Simulation summary

formula  space group  functional  result  experiment
zinc hexathiohypodiphosphate  C2/m  HSE06  theoretical band gap 3.23 eV  band gap = 3.4 eV
CdDyCsSe3  Cmcm  PBE0  lattice constant a 4.279 Å; lattice constant b 16.200 Å; lattice constant c 11.150 Å  a = 4.242, b = 15.827, c = 11.083 Å (153 K, diffraction, on the paper's own axes)